Computed values

When RbVMnO6 (Imma) (ε_biax = +1.5% in the (100) plane) is calculated with SevenNet-0 (machine-learned potential), the average volume per atom is 14 Å3/atom.
We ran PBE on MgGePBi (R3m) (-1.6% uniaxial strain parallel to [1-100]) and found that its average volume per atom is 26 Å3/atom.
In the lab, unstrained NaS (R-3m) shows a volume of 26.23 Å³/atom (diffraction). When β-NaS (ε_biax = +1.5% in the (11-20) plane) is calculated with PBEsol, the average volume per atom is 22 Å3/atom.
Experimentally, unstrained HfN (Fm-3m) has a volume of 11.53 Å³/atom (diffraction). We ran PW91 on HfN (F-43m) (ε_biax = -2.4% in the (001) plane) and found that its average volume per atom is 14 Å3/atom.
Experiment gives Mo (Im-3m) a volume of 15.58 Å³/atom (diffraction). When bcc Mo (relaxed from bcc) is calculated with spline MEAM (force field), the average volume per atom is 16 Å3/atom.
Measurements on LiMgPtSn (F-43m) find a volume of 16.36 Å³/atom (diffraction). When LiMgPtSn (F-43m) is calculated with MACE-MPA-0 (machine-learned potential), the average volume per atom is 17 Å3/atom.
When MoNbCN (P4/mmm) is calculated with PBE, the average volume per atom is 11 Å3/atom.
Measurements on unstrained MoN (P63mc) find a volume of 10.01 Å³/atom (diffraction). We ran PBE on δ-MoN (P63mc) (+1.5% uniaxial strain parallel to [0001]) and found that its average volume per atom is 10 Å3/atom.
We ran PBEsol on Al2NP (P3m1) (ε_biax = -2% in the (0001) plane) and found that its average volume per atom is 15 Å3/atom.
When CoAl (P-6m2) is calculated with PBEsol, the average volume per atom is 12 Å3/atom.
We ran EAM (force field) on WMo6 (Fmmm) (ε_biax = -3% in the (010) plane) and found that its average volume per atom is 15 Å3/atom.
When YTaS2 (R-3m) is calculated with PET-OMAD-S (machine-learned potential), the average volume per atom is 17 Å3/atom.
We ran PET-OMAD-S (machine-learned potential) on Hf2ZrMoN4 (P3m1) (+0.8% uniaxial strain parallel to [11-20]) and found that its average volume per atom is 11 Å3/atom.
We ran Stillinger-Weber (force field) on Zn5SSe3Te (Imm2) (+0.8% biaxial strain in the (001) plane) and found that its average volume per atom is 24 Å3/atom.
We ran AM05 on K6CSe (P-6m2) and found that its average volume per atom is 35 Å3/atom.
We ran PET-MAD-S 1.6 (machine-learned potential) on CsSnIBr2 perovskite (P4/mmm) (+2% uniaxial strain parallel to [110]) and found that its average volume per atom is 43 Å3/atom.
When InAlGa2N3P (Pm) (ε_biax = -2% in the (001) plane) is calculated with LDA, the average volume per atom is 14 Å3/atom.
When Al3P2As (P3m1) (ε_biax = +1.6% in the (0001) plane) is calculated with SevenNet-0 (machine-learned potential), the average volume per atom is 22 Å3/atom.
When Cd6S2SeTe3 (Cm) is calculated with LDA, the average volume per atom is 29 Å3/atom.
When 2H-WSSe (P63mc) is calculated with GFN1-xTB (tight binding), the average volume per atom is 18 Å3/atom.
We ran PBE on Sn2GeP4 (P21/m) and found that its average volume per atom is 28 Å3/atom.
We ran EAM (force field) on FeNi2 (Cmmm) (ε_biax = -0.75% in the (100) plane) and found that its average volume per atom is 10 Å3/atom.
We ran PBE+D3(BJ) on GaSBr (Pmmn) (-3.6% uniaxial strain parallel to [010]) and found that its average volume per atom is 23 Å3/atom.
In the lab, FePO4 (P3121) shows a volume of 13.73 Å³/atom (diffraction). We ran optB88-vdW on α-quartz-type FePO4 (remark: not the ground state) and found that its average volume per atom is 13 Å3/atom.